First-principles data

ZnAsF5 [C2/c]
functional: r2SCAN
remark: without LO-TO splitting
top optical phonon: 619 cm⁻¹

Bi2Ge2Se5 [P-3m1]
functional: r²SCAN+rVV10
remark: has imaginary modes; without LO-TO splitting
top optical phonon: 189 cm⁻¹

BiZnO2F [P4mm]
functional: r²SCAN+rVV10
remark: without LO-TO splitting
top optical phonon: 544 cm⁻¹

C6H3Li2N3O7 [P2_1]
functional: r²SCAN+rVV10
remark: without LO-TO splitting
top optical phonon: 3197 cm⁻¹

AgMg2F5 [Cmcm]
functional: r2SCAN
remark: without LO-TO splitting
top optical phonon: 535 cm⁻¹

Cu2ZrF8 [I222]
functional: r2SCAN
remark: without LO-TO splitting
top optical phonon: 586 cm⁻¹

BaSi2 [P4_332]
functional: r2SCAN
remark: without LO-TO splitting
top optical phonon: 351 cm⁻¹
experimental value: BaSi2 (orthorhombic, Pnma): highest zone-centre phonon 486 cm⁻¹ (film, Raman microscopy)

Zn3Mn9O16 [P-4m2]
functional: r²SCAN+U
remark: without LO-TO splitting
top optical phonon: 666 cm⁻¹

perovskite ErCrO3
functional: r²SCAN+U
remark: without LO-TO splitting
top optical phonon: 707 cm⁻¹

SrAl2Te2Se2 [Cccm]
functional: r²SCAN+rVV10
remark: without LO-TO splitting
top optical phonon: 407 cm⁻¹

Bi2Sn3Se6 [R-3m]
functional: r²SCAN+rVV10
remark: without LO-TO splitting
top optical phonon: 175 cm⁻¹

KBC4N4 [I4_1/a]
functional: r2SCAN
remark: without LO-TO splitting
top optical phonon: 2301 cm⁻¹

MgTi2O5 [Cmc2_1]
functional: r2SCAN
remark: without LO-TO splitting
top optical phonon: 806 cm⁻¹
experimental value: MgTi2O5 (alloy, Cmcm): highest zone-centre phonon 782.5 cm⁻¹ (Raman)

BaMnSn2F8 [P-1]
functional: r²SCAN+U+rVV10
remark: has imaginary modes; without LO-TO splitting
top optical phonon: 391 cm⁻¹

ZrAl8C7 [R-3m]
functional: r2SCAN
remark: without LO-TO splitting
top optical phonon: 877 cm⁻¹

Sn5S6 [C2/m]
functional: r²SCAN+rVV10
remark: without LO-TO splitting
top optical phonon: 219 cm⁻¹

C5H4MnN2O5 [P21]
functional: r²SCAN+rVV10
remark: without LO-TO splitting
top optical phonon: 3495 cm⁻¹

PrP3O9·3H2O [P-6]
functional: r2SCAN
remark: without LO-TO splitting
top optical phonon: 3725 cm⁻¹

Li5Pt2H9 [I4/mcm]
functional: r2SCAN
remark: without LO-TO splitting
top optical phonon: 2123 cm⁻¹

Y2Ag5F12 [C2/m]
functional: r2SCAN
remark: has imaginary modes; without LO-TO splitting
top optical phonon: 467 cm⁻¹

AlH3 [Pnnm]
functional: r2SCAN
remark: without LO-TO splitting
top optical phonon: 2102 cm⁻¹

cubic perovskite PbZrO3
functional: r2SCAN
remark: has imaginary modes; without LO-TO splitting
top optical phonon: 546 cm⁻¹

PbO2 [Pnma]
functional: r2SCAN
remark: without LO-TO splitting
top optical phonon: 556 cm⁻¹
experimental value: PbO2 (P42/mnm): highest zone-centre phonon 653 cm⁻¹ (Raman)

AgGaTeSe [I2_12_12_1]
functional: r²SCAN+rVV10
remark: without LO-TO splitting
top optical phonon: 230 cm⁻¹

MgPd3O6 [Cmmm]
functional: r2SCAN
remark: without LO-TO splitting
top optical phonon: 729 cm⁻¹

Sn3As2Te2S4 [R-3m]
functional: r²SCAN+rVV10
remark: has imaginary modes; without LO-TO splitting
top optical phonon: 237 cm⁻¹

Cs2C2O4 [P21/c]
functional: r2SCAN
remark: without LO-TO splitting
top optical phonon: 1594 cm⁻¹

Zn3V2O8 [C2/c]
functional: r2SCAN
remark: without LO-TO splitting
top optical phonon: 927 cm⁻¹

Ca2CuF8 [C2/m]
functional: r2SCAN
remark: without LO-TO splitting
top optical phonon: 702 cm⁻¹

C7H7ClCoN2O4 [C2/c]
functional: r²SCAN+rVV10
remark: without LO-TO splitting
top optical phonon: 3273 cm⁻¹

Zn3BeTe4 [P-43m]
functional: r²SCAN+rVV10
remark: without LO-TO splitting
top optical phonon: 420 cm⁻¹

Cs3Bi2 [C2/c]
functional: r²SCAN+rVV10
remark: without LO-TO splitting
top optical phonon: 128 cm⁻¹